DFT results

When Ir$_2$S$_3$ [Pbcn] is calculated with r²SCAN+D4, the E$_{form}$ is -0.53 eV/atom. In experiments on it, the formation enthalpy is -234 kJ/mol.
We ran r2SCAN on kesterite Cu2ZnGeS4 [I-4] and found that its E$_{form}$ is -0.56 eV/atom.
We ran HSE06 on rock-salt ScN [Fm-3m] and found that its E$_{form}$ is -2.07 eV/atom. When ScN (Fm-3m) is measured, the formation enthalpy is -1.474 eV/atom (single crystal, 298 K).
We ran PBE on Zn2Mo3O8 [P63mc] and found that its E$_{form}$ is -1.79 eV/atom.
We ran rVV10 on SiS2-type BeBr$_2$ and found that its E$_{form}$ is -0.97 eV/atom. In experiments on it, the formation enthalpy is -84.5 kcal/mol (298 K).
When otavite (CdCO3) [R-3c] is calculated with HSEsol, the E$_{form}$ is -1.47 eV/atom. In experiments on CdCO3 (R-3c), the formation enthalpy is -750.6 kJ/mol.
We ran r²SCAN+rVV10 on orthorhombic Mo$_2$C and found that its E$_{form}$ is -0.15 eV/atom. In experiments on it, the formation enthalpy is -52.3 kJ/mol (orthorhombic, 298 K).
We ran optB88-vdW on berthierite (FeSb$_2$S$_4$) and found that its E$_{form}$ is -0.31 eV/atom. Experimentally, it has a formation enthalpy of -256.2 kJ/mol (298.15 K, critical compilation of equilibrium and calorimetric data).